{"formula": "Eu2ZnGe2OS6", "sg": "P-421m", "xc": "DFT (PBEsol)", "lattice constant a [Å]": 9.260, "lattice constant c [Å]": 6.037, "experimental value": "a = 9.397, c = 6.159 Å (powder XRD)"}
{"formula": "CrB-type YSi", "sg": "Cmcm", "xc": "HSE06+D3", "lattice constant a [Å]": 4.214, "lattice constant b [Å]": 10.385, "lattice constant c [Å]": 3.761, "experimental value": "a = 4.25, c = 3.83 Å (on the paper's own axes)"}